| formula | space group | system | theory | remark | top zone-centre optical mode [cm-1] | experimental value |
|---|---|---|---|---|---|---|
| TaNiAl2 | Fm-3m | - | MACE-MPA-0 (machine-learned potential) | without LO-TO splitting | 296 | - |
| ordered InP0.5Sb0.5 | P-4m2 | +2.4% shear strain between [100] and [001] | DFT (LDA) | without LO-TO splitting | 288 | - |
| zinc-blende ZnS | - | -3.6% biaxial strain in the (001) plane, other dimensions held | DFT-PBEsol | without LO-TO splitting | 321 | unstrained ZnS (F-43m): highest zone-centre phonon = 277 cm⁻¹ (Raman scattering at room temperature) |
| Li5NCl2 | R-3m | at 6 GPa | DFT-PBEsol | without LO-TO splitting | 731 | - |
| Ni4PtSi3 | R3 | - | MACE-MPA-0 (machine-learned potential) | without LO-TO splitting | 370 | - |
| wurtzite boron phosphide | - | at 2.5 GPa | DFT-r2SCAN | without LO-TO splitting | 827 | BP (zinc blende, F-43m) at ambient pressure: highest zone-centre phonon = 794 cm⁻¹ (300 K, Raman scattering) |
| ordered Hf0.8Ti0.2C | R-3m | - | SevenNet-l3i5 (machine-learned potential) | without LO-TO splitting | 699 | - |
| ordered Cd0.5Zn0.5Se | P6_3mc | -3% biaxial strain in the (0001) plane | PET-OMat-S (machine-learned potential) | without LO-TO splitting | 230 | - |
| ordered Hg0.5Zn0.5S | P3m1 | +1.6% uniaxial strain along [0001], other dimensions held | PW91 | without LO-TO splitting | 322 | - |
| WZ gallium arsenide | - | +0.75% biaxial strain in the (0001) plane | DFT-PBEsol | without LO-TO splitting | 264 | GaAs (P63mc): highest zone-centre phonon = 267 cm⁻¹ (nanostructure, Raman scattering at room temperature) |
| GeSiO4 | Cmmm | +0.8% biaxial strain in the (001) plane | DFT-PBEsol | without LO-TO splitting | 856 | - |
| Bi2Te3 (bismuth telluride) | - | 2D sheet, +0.5% biaxial strain in its plane | DFT-PBEsol | without LO-TO splitting | 146 | - |